DFT results

r²SCAN run on Pt₈Zr in I4/mmm finished: volume per atom = 16 Å3/atom
GGA-PBEsol run on Al₄V₃MnY₂C₂ in Fmmm (remark: not the ground state) finished: volume per atom = 15 Å3/atom
r2SCAN+D3(BJ)-ATM run on InPd₂ in R3m finished: volume per atom = 17 Å3/atom
rVV10 run on Sn₂CdI₆ in C2/m finished: volume per atom = 40 Å3/atom
r²SCAN run on CrN in P6̄2m finished: volume per atom = 9 Å3/atom [experiment: CrN (Fm-3m): volume = 8.92 Å³/atom (diffraction)]
PET-OMat-S (machine-learned potential) run on AlGa₃P₃Sb in R3m finished: volume per atom = 23 Å3/atom
GGA-PBEsol run on Al₄Ir₅Ge in P4/mmm, uniaxially strained by -2% along [110] finished: volume per atom = 14 Å3/atom
DFT-LDA run on PCl2Br in P1 finished: volume per atom = 27 Å3/atom
GGA-PBEsol run on Ba2Ag5BiSe2S4 in C2/m finished: volume per atom = 23 Å3/atom
mBEEF run on BeCd2Te3 in P3m1, +2.4% biaxial strain in the (0001) plane finished: volume per atom = 32 Å3/atom
GGA-PBEsol run on stannite CdCu₂SiTe₄, biaxial ε∥ = +1%, (110) plane finished: volume per atom = 28 Å3/atom
r²SCAN run on Ba3SiS4O in R3m finished: volume per atom = 28 Å3/atom
BLYP run on KIBr in C2/m (remark: doubtful) finished: volume per atom = 52 Å3/atom
HSE run on Sn₂PbZnP₃Sb in P1, biaxial ε∥ = +0.5%, (100) plane finished: volume per atom = 28 Å3/atom
r²SCAN run on GaBP2 in P3m1, -1.5% biaxial strain in the (0001) plane finished: volume per atom = 15 Å3/atom
r2SCAN+rVV10 run on Ir₁₀CrTa in C2/m finished: volume per atom = 14 Å3/atom
SOGGA run on ordered In₀.₂Ga₀.₈P in R3m finished: volume per atom = 21 Å3/atom
SevenNet-0 (machine-learned potential) run on MgCN₂ in R3̄m, biaxial ε∥ = +1%, (112̄0) plane finished: volume per atom = 11 Å3/atom
PBEsol+D3 run on β-cristobalite-type GeO₂ in I4̄2d, biaxial ε∥ = +3%, (001) plane finished: volume per atom = 15 Å3/atom [experiment: unstrained GeO2 (P42/mnm): volume = 9.26 Å³/atom (diffraction)]
SevenNet-l3i5 (machine-learned potential) run on CsOsF6 in R-3m finished: volume per atom = 19 Å3/atom
DFT-LDA run on Al₄AgTi₅ in P4/mmm finished: volume per atom = 15 Å3/atom
r2SCAN+rVV10 run on Sr₂CaBr₆ in R3̄m finished: volume per atom = 35 Å3/atom
r2SCAN+D3(BJ) run on CuSiSO₂ in Pmc2₁ finished: volume per atom = 14 Å3/atom
GGA-PBEsol run on CoAgCuBr₄ in I4̄ finished: volume per atom = 26 Å3/atom